Simulation summary

| Crystal | Symmetry | Case | Functional | Remark | Result | experiment |
|---|---|---|---|---|---|---|
| Hf6FeTe2 | P31m | Cl substituting for Te, 1 in 6 | DFT-r2SCAN | - | ΔE<sub>sub</sub> 1.51 eV | - |
| MgCu<sub>2</sub>SiS<sub>2</sub>Se<sub>2</sub> | Fmm2 | (110) surface plane, 8.3 Å film | r2SCAN+SOC | doubtful: it includes the strain energy of another functional's geometry | γ<sub>surf</sub> 0.76 J/m^2 | - |
| ordered In<sub>0.8</sub>Ga<sub>0.2</sub>Te<sub>0.6</sub>Se<sub>0.4</sub> | R-3m | (11-20) surface plane, 4.2 Å film | DFT-PBEsol | - | N(E) within ~0.2 eV of E<sub>F</sub> 0.135 states/eV per atom | - |
| ZrTiNi<sub>2</sub>InSb | Fdd2 | - | DFT-HSE06 | - | volume 17.9 A^3/atom | - |
| Ni<sub>2</sub>GeO<sub>4</sub> (nickel germanate) | Fd-3m | - | PBEsol+SOC | - | highest spin moment of any atom 1.542 μ_B; maximum magnitude of the site-projected orbital moment 0.143 μ_B | ordered moment 2.2 μB (spinel, for Ni, neutron diffraction) |
| ZnTiF<sub>6</sub> (zinc hexafluorotitanate) | P-31c | neutral vacancy on the Ti sublattice, 48-atom cell | DFT-HSE06 | doubtful | calculated widest gap in the density of states around E<sub>F</sub> 3.162 eV | - |
| ordered LaTa<sub>0.5</sub>Nb<sub>0.5</sub>O<sub>4</sub> | P2 | P at the O position (site 1 of 4), 12.5% P | AM05 | - | calculated E<sub>gap</sub> (HOMO-LUMO) 0.346 eV | - |
| K<sub>2</sub>TeBr<sub>4</sub>I<sub>2</sub> | C2/m | - | DFT-PBEsol | - | v<sub>t</sub> (polycrystal) 0.910 km/s; Θ<sub>D</sub> (elastic) 92.34 K | - |
| NiAgAl2 | P4/mmm | (110) surface, 6.1 Å film | DFT (LDA) | doubtful: it includes the strain energy of another functional's geometry | γ<sub>surf</sub> 1.47 J/m^2 | - |
| Ba2ScPd4Sb3 | P-4m2 | neutral Ba vacancy, 30-atom cell | optB88-vdW | - | N(E) within ~0.4 eV of E<sub>F</sub> 0.584 states/eV per atom | - |
| SmBi<sub>2</sub>O<sub>4</sub>Cl | P4/mmm | Br at the Cl position, 1 in 4 | PET-OMat-S (machine-learned potential) | - | ΔE<sub>sub</sub> 0.42 eV | - |
| RhPt<sub>5</sub>Zn<sub>6</sub> | P2/m | - | DFT (LDA) | - | N(E) within ~0.4 eV of E<sub>F</sub> 0.282 states/eV per atom | - |
| Sr<sub>2</sub>Rh<sub>3</sub>AgSb<sub>4</sub> | P-4m2 | Ru at the Rh position (4-fold site), 8.33% Ru | DFT-r2SCAN | - | N(E) within ~0.4 eV of E<sub>F</sub> 0.531 states/eV per atom | - |
| FePt<sub>3</sub>Ni<sub>2</sub> | Cmmm | neutral Ni-on-Pt antisite defect (next to 2 Fe, 6 Ni and 4 Pt), 36-atom cell, from the pure elements | r2SCAN+rVV10 | doubtful: it includes the strain energy of another functional's geometry | formation enthalpy 0.46 eV | - |
| SrCaNF | R3m | (11-20) surface plane, 9.0 Å film | DFT-r2SCAN | - | calculated VBM–CBM gap 0.93 eV | - |
| Cu2In2SiGeSe8 | C2 | - | DFT-HSE06 | - | mixing enthalpy with respect to I-4 CuInSiSe<sub>4</sub> and I-4 CuInGeSe<sub>4</sub> 0.653 meV atom⁻¹ | - |
| CdPSe<sub>2</sub>S | C2/m | sheet, 2 layers | TM | - | electron band mass 0.20 m_0 | - |
| Co<sub>2</sub>B (dicobalt boride) | I4/mcm | - | DFT-PBEsol | - | N(E) within ~0.4 eV of E<sub>F</sub> 1.057 states/eV per atom; spin polarization P close to the Fermi level -47.67 %; highest spin moment of any atom 0.962 μ_B | ordered moment 0.764 μB (for Co, saturation magnetization) |
| face-centered cubic rhodium | - | (001) surface plane, 17.0 Å film | DFT-r2SCAN | - | work function Φ 5.11 eV | Rh (Fm-3m): work function 4.65 eV (mean of literature values, surface cleanliness less certain) |
| Rh<sub>7</sub>In | Fm-3m | neutral vacancy on the Rh sublattice (next to 2 In and 10 Rh), 32-atom cell, In-rich | DFT-HSE06 | doubtful: it includes the strain energy of another functional's geometry | formation enthalpy 1.79 eV | - |
| fcc gold | - | Ag at a substitutional site, 12.5% Ag | LAK | - | N(E) within ~0.4 eV of E<sub>F</sub> 0.294 states/eV per atom | - |
| CaRhP | P213 | S substituting for P, 1 in 8 | PET-MAD-S 1.6 (machine-learned potential) | - | ΔE<sub>sub</sub> -0.24 eV | - |
| AgAl<sub>7</sub> | P4/mmm | - | DFT-PBEsol | doubtful | N(E) within ~0.4 eV of E<sub>F</sub> 0.371 states/eV per atom | - |
| SrNiSi<sub>2</sub> | R-3m | - | DFT-HSE06 | - | calculated VBM–CBM gap 0.00 eV | - |
| BeZn<sub>3</sub>Te<sub>2</sub>S<sub>2</sub> | Cmm2 | - | PET-MAD-S 1.6 (machine-learned potential) | - | polycrystalline shear modulus in the Voigt-Reuss-Hill approximation 32.57 GPa; Hill Young's modulus E<sub>H</sub> 83.13 GPa; ω<sub>max</sub>(Γ) of the simulation cell 449.3 1/cm; mixing enthalpy with respect to P-43m BeZn<sub>3</sub>Te<sub>4</sub> and P-43m BeZn<sub>3</sub>S<sub>4</sub> 76.01 meV atom⁻¹; isotropic Poisson ratio (VRH) 0.276; polycrystalline longitudinal elastic wave velocity v<sub>l</sub> 4.653 km/s | - |
| K<sub>2</sub>RbAg<sub>3</sub>O<sub>6</sub> | P2/m | - | DFT-HSE06 | doubtful: the step to a band edge, which was taken from another method's bands, may not hold here | calculated VBM–CBM gap 2.17 eV | - |
| Sc2PbZrO6 | Pmn21 | S substituting for O (site 1 of 4), 1 in 24 | PBE0 | - | calculated widest gap in the density of states around E<sub>F</sub> 4.509 eV; calculated E<sub>gap</sub> (HOMO-LUMO) 4.509 eV | - |
| ordered In<sub>0.25</sub>Al<sub>0.75</sub>P<sub>0.75</sub>Sb<sub>0.25</sub> | R3m | - | optPBE-vdW | - | reciprocal of the direction-averaged inverse hole effective mass 0.272 m_0 | - |
| ordered Li<sub>2</sub>MnBr<sub>3.5</sub>Cl<sub>0.5</sub> | Imm2 | far pair | DFT-HSE06 | - | cell length a 7.722 Å; unit-cell parameter b 15.42 Å; unit-cell parameter c 11.08 Å; shortest Cl···Cl pair distance d<sub>min</sub> 6.753 Å | - |
| ZrPdAg | P63/mmc | (11-20) surface, 9.4 Å film | SOGGA | - | N(E) within ~0.2 eV of E<sub>F</sub> 0.893 states/eV per atom | - |
| RbCl<sub>2</sub> | P-1 | - | DFT-PBEsol | doubtful | electron band mass 1.32 m_0 | - |
| YNiP | P6<sub>3</sub>/mmc | neutral interstitial C atom, 36-atom cell | DFT-r2SCAN | - | maximum atomic displacement in the host lattice 0.143 Å | - |